PBE+D3(BJ) gives AlN (space group P63/mmc) a bulk modulus of 248 GPa. In experiments on AlN (P63mc), the bulk modulus is 201 GPa (ceramic, hot pressed, 1% porosity).
PET-OMat-S (machine-learned potential) predicts that AlGa2NAs2 (space group No. 44) has a bulk modulus of 84 GPa.
SevenNet-0 (machine-learned potential) predicts that ScCu (space group Pm-3m) (on the lattice of ScAg) has a bulk modulus of 43 GPa.
SevenNet-l3i5 (machine-learned potential) gives Ba3ZrSn2O9 (space group P4/mmm) a bulk modulus of 143 GPa.
MACE-MPA-0 (machine-learned potential) predicts that Ni3IrSiGe3 (space group No. 6) has a bulk modulus of 141 GPa.
DFT-PBEsol gives hexagonal WSi2 (space group No. 180) a bulk modulus of 235 GPa. Measurements on WSi2 (I4/mmm) find a bulk modulus of 222 GPa.
MACE-MPA-0 (machine-learned potential) predicts that TiZrPb2O6 (space group No. 123) (starting from the P4/mmm structure) has a bulk modulus of 166 GPa. Experimentally, PbZr0.5Ti0.5O3 (alloy) has a bulk modulus of 76 GPa (ceramic, sample possibly porous).
revTPSS predicts that rock-salt PbTe (space group No. 225) has a bulk modulus of 43 GPa. In experiments on it, the bulk modulus is 41.1 GPa (303 K).
PET-OMAD-S (machine-learned potential) gives TiWC (space group P3m1) a bulk modulus of 230 GPa.
DFT (LDA) predicts that Cd3SeTe2 (space group No. 44) has a bulk modulus of 48 GPa.
DFT (r2SCAN) predicts that wurtzite BeSe has a bulk modulus of 80 GPa. In the lab, BeSe (zinc blende (B3), F-43m) shows a bulk modulus of 92.2 GPa (powder, 300 K).
PET-OMAD-S (machine-learned potential) predicts that InAgLi2 (space group No. 216) has a bulk modulus of 49 GPa.
DFT-PBE predicts that GaIn2ScO6 (space group No. 146) has a bulk modulus of 164 GPa.
DFT (r2SCAN) gives β-Mg2Si a bulk modulus of 59 GPa. As measured, it has a bulk modulus of 57 GPa.
PET-OMAD-S+D3(BJ) (machine-learned potential) gives 4H-SnS2 a bulk modulus of 44 GPa. Experimentally, SnS2 (berndtite, P-3m1) has a bulk modulus of 29 GPa (single crystal, isothermal, linear P-V fit to 5 GPa, static compression).
PET-OMat-S (machine-learned potential) gives ZrTi4N5 (space group No. 166) a bulk modulus of 263 GPa.